First-principles data

formula, symmetry, system, lab value, functional, volume [Å³ per atom]
CaTiSiO5, "C2/c, #15", +1.5% equibiaxial strain in (100), unstrained CaTiSiO5 (C2/c): volume 11.43 Å³/atom (diffraction), SevenNet-0 (machine-learned potential), 12.2